NbS2Cl2 (C2/m): calculated and measured properties

Band gap
- calculated, DFT-PBEsol: 1.43 eV
- calculated, DFT (r2SCAN): 1.71 eV
- calculated, PBEsol+DMFT at 600 K, paramagnetic, on the r2SCAN+rVV10 structure: 1.50 eV
- calculated, DFT (LDA): 1.24 eV
- calculated, G0W0 with spin-orbit coupling: 2.72 eV
- calculated, LAK: 1.88 eV
- calculated, evGW0: 2.88 eV
- calculated, SCAN: 1.72 eV
- calculated, r2SCAN with its own U and V, on the r2SCAN+rVV10 structure: 2.13 eV
- calculated, HSE06+D3(BJ): 2.44 eV
- calculated, GW (G0W0 from PBE): 2.58 eV
- calculated, GW (G0W0 from PBEsol): 2.44 eV
- calculated, PBE0: 3.15 eV
- calculated, hybrid DFT (HSE06): 2.40 eV
- measured: 1.89 eV (single crystal, 298 K, indirect, optical absorption)

Density
- calculated, r2SCAN+rVV10: 3.5 g/cm³
- calculated, vdW-DF-cx: 3.52 g/cm³
- calculated, r2SCAN+D3: 3.5 g/cm³
- calculated, HSE06+D3: 3.67 g/cm³
- calculated, DFT (r2SCAN): 3.28 g/cm³
- calculated, optB86b-vdW: 3.51 g/cm³
- calculated, HSEsol: 3.28 g/cm³
- calculated, r2SCAN+D3(BJ): 3.501 g/cm³
- calculated, r2SCAN+D4: 3.44 g/cm³
- calculated, PBE+D3(BJ): 3.593 g/cm³
- calculated, vdW-DF3-opt2: 3.55 g/cm³
- measured: 3.45 g/cm³ (monoclinic, X-ray density)

Volume
- calculated, r2SCANh: 23.01 Å³/atom
- calculated, SCAN: 22.4 Å³/atom
- calculated, vdW-DF2: 23.79 Å³/atom
- calculated, DFT (r2SCAN): 23.02 Å³/atom
- calculated, MACE-MPA-0+D3(BJ) (machine-learned potential): 21.68 Å³/atom
- calculated, optB86b-vdW: 21.58 Å³/atom
- calculated, HSEsol: 23.09 Å³/atom
- calculated, r2SCAN+D3(BJ): 21.47 Å³/atom
- calculated, r2SCAN+rVV10: 21.65 Å³/atom
- calculated, optB88-vdW: 21.77 Å³/atom
- calculated, r2SCAN-L: 22.76 Å³/atom
- calculated, PET-OMAD-S+D3(BJ) (machine-learned potential): 19.75 Å³/atom
- calculated, DFT (LDA): 20.05 Å³/atom
- calculated, DFT-PBEsol: 22.86 Å³/atom
- measured: 21.90 Å³/atom (diffraction)